DFT results

Zr3Mo7S18 (space group Cm) | r²SCAN | atomic volume: 19 A^3/atom
barium indium oxide (BaIn₂O₄) (space group P2₁/m) | r²SCAN | atomic volume: 16 A^3/atom; vs experiment: BaIn2O4 (P21/c): volume = 14.68 Å³/atom (diffraction)
LuInS2 (space group R-3m) | r2SCAN+rVV10 | atomic volume: 24 A^3/atom
CaLu2O4 (space group Fd-3m) | GGA-PBEsol | atomic volume: 15 A^3/atom; vs experiment: CaLu2O4 (Pnma): volume = 13.29 Å³/atom (diffraction)
intermetallic HfPd₂Zn (space group I4/mmm) | r²SCAN | atomic volume: 16 A^3/atom
potassium tin telluride (K₂SnTe₂) (space group Pnma) | r2SCAN+rVV10 | atomic volume: 43 A^3/atom
Pb₂CdO₂Cl₂ (space group C2/m) | r2SCAN+rVV10 | atomic volume: 21 A^3/atom
half-Heusler YNiBi | r²SCAN | atomic volume: 22 A^3/atom
KB₂F₇ (space group R-3) | r²SCAN | atomic volume: 13 A^3/atom
rhenium silicide (Re₂Si) (space group I4/mmm) | r²SCAN | atomic volume: 13 A^3/atom
lanthanum tantalum nitride (LaTaN₂) (space group P4/nmm) | GGA-PBE | atomic volume: 16 A^3/atom
Ba2ZnP2 (space group Ibam) | r2SCAN+rVV10 | atomic volume: 28 A^3/atom
potassium barium oxide (K₂BaO₂) (space group R-3m) | r2SCAN+rVV10 | atomic volume: 22 A^3/atom
intermetallic La₂Pd₂Cd (space group P4/mbm) | r2SCAN+rVV10 | atomic volume: 24 A^3/atom
intermetallic VNiPt₆ (space group Pm) | r²SCAN | atomic volume: 15 A^3/atom
strontium aluminum hydride (SrAlH₅) (space group Ama2) | r2SCAN+rVV10 | atomic volume: 10 A^3/atom; vs experiment: SrAlH5 (Pbcm): volume = 10.49 Å³/atom (diffraction)
CaMg2Cl6 (space group P-31m) | r2SCAN+rVV10 | atomic volume: 24 A^3/atom
alpha-zirconium nitride bromide | r2SCAN+D4 | atomic volume: 22 A^3/atom; vs experiment: volume = 21.37 Å³/atom (diffraction)
spinel CdSc₂Se₄ | r2SCAN+rVV10 | atomic volume: 25 A^3/atom
K2ZrO3 (space group C2/m) | r2SCAN+rVV10 | atomic volume: 15 A^3/atom; vs experiment: K2ZrO3 (Pnma): volume = 18.20 Å³/atom (diffraction)
intermetallic Th₂ZrNi₄ (space group Immm) | GGA-PBE | atomic volume: 19 A^3/atom
Ba₂OTe (space group R-3m) | r²SCAN | atomic volume: 31 A^3/atom; vs experiment: Ba2OTe (P4/nmm): volume = 31.49 Å³/atom (200 K, diffraction)
cesium cadmium chloride (Cs₃CdCl₅) (space group I4/mcm) | r2SCAN+rVV10 | atomic volume: 34 A^3/atom
Tl2Bi3Cu3S7 (space group Cm) | r²SCAN | atomic volume: 24 A^3/atom
AcRhAlSi2 (space group I4mm) | r²SCAN | atomic volume: 20 A^3/atom
rubidium lutetium oxide (RbLuO₂) (space group R-3m) | r²SCAN | atomic volume: 16 A^3/atom; vs experiment: volume = 15.98 Å³/atom (diffraction)
BiPO₄ (bismuth(III) phosphate) (space group C222₁) | r²SCAN | atomic volume: 14 A^3/atom; vs experiment: BiPO4 (P21/m): volume = 13.44 Å³/atom (diffraction)
YRh2Si2 (space group I4/mmm) | GGA-PBEsol | atomic volume: 16 A^3/atom
AcAl11SiO17N2 (space group Cmc21) | r²SCAN | atomic volume: 9 A^3/atom
LiAlPH (space group P3m1) | r2SCAN+rVV10 | atomic volume: 16 A^3/atom
CaO₂ (calcium peroxide) (space group I4/mmm) | r²SCAN | atomic volume: 12 A^3/atom
ordered LaOI₀.₂₅Cl₀.₇₅ (space group P4mm) | r2SCAN+rVV10 | atomic volume: 21 A^3/atom